Computed values

At the PET-OMAD-S (machine-learned potential) level, ordered CdTe0.75Se0.25 (P-43m, no. 215) ((111) in-plane biaxial strain of +3%) (remark: without LO-TO splitting) shows an ω_max(Γ) of 158 cm⁻¹.

According to PET-OMAD-S (machine-learned potential), InBP2 (P-4m2, no. 115) (remark: without LO-TO splitting) has an ω_max(Γ) of 630 cm⁻¹.

According to SevenNet-0+D3(BJ) (machine-learned potential), ordered InSe0.5S0.5 (P-6m2, no. 187) (remark: without LO-TO splitting) has an ω_max(Γ) of 284 cm⁻¹.

According to DFT-LDA, In2Cu (Fm-3m, no. 225) (remark: without LO-TO splitting) has an ω_max(Γ) of 164 cm⁻¹.

According to PET-OMat-S (machine-learned potential), HfVTaN3 (P3m1, no. 156) (remark: without LO-TO splitting) has an ω_max(Γ) of 530 cm⁻¹.

According to PET-MAD-S 1.6+D3(BJ) (machine-learned potential), KNaGeF6 (F-43m, no. 216) ((001) in-plane biaxial strain of -0.5%) (remark: without LO-TO splitting) has an ω_max(Γ) of 631 cm⁻¹.

According to DFT (PBEsol), ordered Sc0.75Al0.25N (P-43m, no. 215) ([110] axis strained uniaxially by -0.75%) (remark: without LO-TO splitting) has an ω_max(Γ) of 631 cm⁻¹.

According to r2SCAN meta-GGA, rock-salt calcium sulfide (remark: without LO-TO splitting) has an ω_max(Γ) of 229 cm⁻¹. Experimentally, it has a highest zone-centre phonon of 229 cm⁻¹ (single crystal, infrared reflection).

According to CHGNet 0.3.0 (machine-learned potential), zirconium disilicide (ZrSi2) (Fddd, no. 70) (constrained to the TaSi2 lattice) (remark: without LO-TO splitting) has an ω_max(Γ) of 400 cm⁻¹.

At the PET-OMat-S (machine-learned potential) level, rock-salt TiC (Fm-3m) (+2% biaxial strain in the (111) plane) (remark: without LO-TO splitting) shows an ω_max(Γ) of 447 cm⁻¹.

At the SevenNet-0 (machine-learned potential) level, Mg2Cd3S4Se (R3m, no. 160) (remark: without LO-TO splitting) shows an ω_max(Γ) of 335 cm⁻¹.

At the GFN1-xTB (tight binding) level, ordered Si0.5Ge0.5C (P-6m2, no. 187) ((10-10) in-plane biaxial strain of -0.75%) (remark: without LO-TO splitting) shows an ω_max(Γ) of 894 cm⁻¹.